DFT results

Q: What does DFT-PBE give for the V<sub>Al</sub><sup>×</sup> defect in gallium aluminum nitride GaAlN<sub>2</sub> in P3m1 (36-site supercell)?
A: The largest spin moment on one atom is 0.657 μB.

Q: What does DFT-PBE give for VInB<sub>2</sub>O<sub>6</sub> in R-3 (remark: doubtful)?
A: The largest spin moment on one atom is 1.843 μB.

Q: What does mBJ give for cobalt carbonate in R-3c (remark: not the ground state)?
A: The largest spin moment on one atom is 2.821 μB.

Task: estimate the DFT (LDA) result for a neutral Sc vacancy (site 1 of 3) in Sc6InN7 in R-3m (42-atom cell).
Answer: largest spin moment on one atom 0.128 μB

Q: What does DFT-HSE06 give for manganese telluride in P6<sub>3</sub>/mmc?
A: The largest spin moment on one atom is 3.885 μB.
Experimentally, MnTe (NiAs type, P63/mmc) has an ordered moment of 5 μB (for Mn).

Task: estimate the DFT-PBEsol result for silver chromium disulfide in R3m.
Answer: largest spin moment on one atom 2.621 μB
As measured, it has an ordered moment of 2.66 μB (for Cr, 1.5 K, neutron powder diffraction).

Q: What does DFT-r2SCAN give for the (100) face of ferrotapiolite (iron(II) tantalate) (4.8 Å thick film)?
A: The largest spin moment on one atom is 3.566 μB.

Task: estimate the vdW-DF2 result for the (11-20) face of cesium nickel chloride in P6<sub>3</sub>/mmc (14.2 Å thick film).
Answer: largest spin moment on one atom 1.429 μB

Q: What does DFT-PBE give for the (100) face of strontium cobalt nickel arsenide SrCoNiAs<sub>2</sub> in I-4m2 (4.0 Å thick film) (remark: doubtful)?
A: The largest spin moment on one atom is 0.592 μB.

Task: estimate the DFT-r2SCAN result for the Nb<sub>i</sub><sup>×</sup> defect in stibiocolumbite (SbNbO<sub>4</sub>) (48-site supercell) (remark: doubtful).
Answer: largest spin moment on one atom 0.280 μB

Task: estimate the DFT-PBE result for the N<sub>O</sub> defect (site 1 of 4) in SrPbGeO<sub>4</sub> in P2<sub>1</sub>2<sub>1</sub>2<sub>1</sub> (substitution level 1/16) (remark: doubtful).
Answer: largest spin moment on one atom 0.538 μB

Task: estimate the rVV10 result for MnCl3 in P3212 (remark: not the ground state).
Answer: largest spin moment on one atom 3.451 μB

Task: estimate the DFT (LDA) result for NiN<sub>2</sub>O<sub>6</sub> in Pa-3.
Answer: largest spin moment on one atom 1.532 μB

Q: What does DFT (LDA) give for the (110) face of vanadium iron antimonide VFeSb in F-43m (6.1 Å thick film)?
A: The largest spin moment on one atom is 0.000 μB.

Q: What does DFT-PBEsol give for the (11-20) face of NaGdSSe in R3m (4.1 Å thick film)?
A: The largest spin moment on one atom is 6.796 μB.

Task: estimate the DFT-PBE result for the Cd<sub>Bi</sub> defect in a sheet of GeBi<sub>2</sub>Te<sub>4</sub> (in-plane biaxial strain ε = +1%, substitution fraction 1/8).
Answer: largest spin moment on one atom 0.111 μB